Computed values

1. InFeB2O6 (R-3), Zn substituting for In, 1 in 4: HSE06 (remark: not the ground state; doubtful: it includes the strain energy of another functional's geometry) substitution energy 3.13 eV
2. trigonal GeTe (P3m1), free-standing 2D crystal, layer count 1: HSE03+SOC calculated band gap 1.88 eV [observed: bulk GeTe (amorphous): optical gap 0.7 eV (298 K, Tauc gap)]
3. orthorhombic CaMg₂Rh (Pnma): PBEsol volume 21.4 Å³ per atom
4. orthorhombic Ca₆AuZn₅ (100) (Cmmm), film thickness 7.7 Å: PBEsol density of states within about 0.2 eV of the Fermi level 0.893 states/eV per atom
5. orthorhombic AlIn₂Ga₃As₂Sb₄ (C222): r2SCAN+D3(BJ)-ATM+SOC (remark: doubtful: it includes the strain energy of another functional's geometry) energy of formation 0.04 eV per atom
6. monoclinic Y₃Au₂Ge₄ (C2/m): r2SCAN-L density of states within about 0.2 eV of the Fermi level 0.394 states/eV per atom
7. tetragonal ScPd₂Cu (P4/mmm), Ag replacing Cu (Ag(Cu)), 1 of 8 replaced: PBEsol density of states within about 0.4 eV of the Fermi level 0.408 states/eV per atom
8. rhombohedral TiNb₂Ru₄Al (R3̄m), neutral C in an interstitial position (Cᵢ), 32-atom supercell, elemental reference states: LDA (remark: doubtful: it includes the strain energy of another functional's geometry) defect formation energy 0.23 eV
9. Pd3AuSn2Sb6 (R-3), (0001) surface, 7.5 Å film: r2SCAN (remark: doubtful: the k-mesh, or the interpolation on it, may be too coarse) work function 4.61 eV
10. MoCoNi2Si5 (Imm2), (010) surface, 3.8 Å film: LDA density of states within about 0.2 eV of the Fermi level 0.778 states/eV per atom
11. orthorhombic Ru₆GeSi₅ (Pmmm): TPSS density of states within about 0.4 eV of the Fermi level 0.168 states/eV per atom
12. Hf6Zn7 (R-3m): vdW-DF2 calculated band gap 0.00 eV
13. rhombohedral LaIr₂CoAl₄ (R3̄m), neutral Al vacancy (V(Al)) (4-fold site), 32-atom supercell, elemental reference states: r2SCAN+SOC defect formation energy 2.65 eV
14. hexagonal Ti₂Cu₃Al (P6₃/mmc), neutral Ti vacancy (V(Ti)), 36-atom supercell, elemental reference states: PBEsol defect formation energy 2.43 eV
15. tetragonal Ru₃RhAl₄ (110) (P4/mmm), film thickness 10.5 Å: r2SCAN+SOC (remark: doubtful: it includes the strain energy of another functional's geometry) surface energy 2.44 J/m²
16. hexagonal BaY₃Ru (P6₃/mmc), neutral Ba vacancy (V(Ba)), 30-atom supercell, elemental reference states: optB88-vdW (remark: doubtful: it includes the strain energy of another functional's geometry) defect formation energy 1.62 eV
17. tetragonal NaAlH₄ (I4₁/a): r2SCAN+D3(BJ)-ATM volume 11.0 Å³ per atom [observed: volume 11.92 Å³/atom (diffraction)]
18. FePt3Ni4 (Immm): r2SCAN+rVV10 density of states within about 0.2 eV of the Fermi level 0.802 states/eV per atom, spin polarisation near the Fermi level -72.30 %, largest spin moment on one atom 3.414 μB
19. WB, (100)-cut slab, ca. 10 Å thick, outermost tungsten exchanged for vanadium: r2SCAN net moment 0.24 μB per atom
20. tetragonal Au₃SnSb₂ (100) (I4/mmm), film thickness 8.0 Å: PBEsol (remark: doubtful) density of states within about 0.2 eV of the Fermi level 0.473 states/eV per atom
21. monoclinic Ba₂N₂F (C2/c): r2SCAN+SOC density of states within about 0.2 eV of the Fermi level 0.369 states/eV per atom
22. Ti₂Co, (001)-cut slab, slab thickness ca. 10 Å, Miller indices {100} referred to the underlying cubic lattice: r2SCAN (remark: doubtful) work function 3.79 eV
23. Cu2InSe2S (Cc), neutral S-on-Se antisite (next to 2 Cu and 2 In), 36-atom cell, from the pure elements: HSE06 (remark: doubtful: it includes the strain energy of another functional's geometry) defect formation energy -0.08 eV
24. Ba2BiTaO6 (R-3), Te substituting for Bi, 1 in 4: SCAN+rVV10 net spin moment of the cell 0.999 μB, largest spin moment on one atom 0.305 μB
25. tetragonal Ca₂LaAgF₈ (I4/mmm), Sr replacing Ca (Sr(Ca)), 1 of 4 replaced: MACE-MPA-0 (machine-learned potential) substitution energy -0.10 eV
26. layered antiperovskite Na₄OI₂ (100), film thickness 9.3 Å: MS-PBEl calculated smallest direct gap 2.601 eV
27. Hf2SnSe6 (P-31m), sheet, 3 layers: HSE06+D3 mean distance to the nearest neighbour 2.674 Å, height between the outermost atoms 16.02 Å, mean spacing of the layers 6.442 Å
28. Cs2NiPo2 (Immm), (010) surface, 12.6 Å film: r2SCAN surface energy 0.34 J/m²
29. Cd2Zn3S5 (C2), In substituting for Zn (site 2 of 2), 1 in 9: r2SCAN lattice constant a 12.60 Å, lattice constant b 5.639 Å, lattice constant c 8.890 Å, mean distance from the doped site to its 4 nearest neighbours 2.579 Å, change in volume per atom 3.098 %
30. CaZn11 (I41/amd), neutral Zn vacancy (site 3 of 3), 24-atom cell: r2SCAN+D3(BJ)-ATM density of states within about 0.4 eV of the Fermi level 0.225 states/eV per atom
31. VGeO4 (I41md), (110) surface, 6.6 Å film: r2SCAN largest spin moment on one atom 1.268 μB
32. monoclinic Cu₂Ag₄Au₂Al (Cm): HSE06 density of states within about 0.4 eV of the Fermi level 0.243 states/eV per atom, energy of mixing from Ag4Au4Al and Cu4Ag4Al in the Cm structure -15.31 meV/atom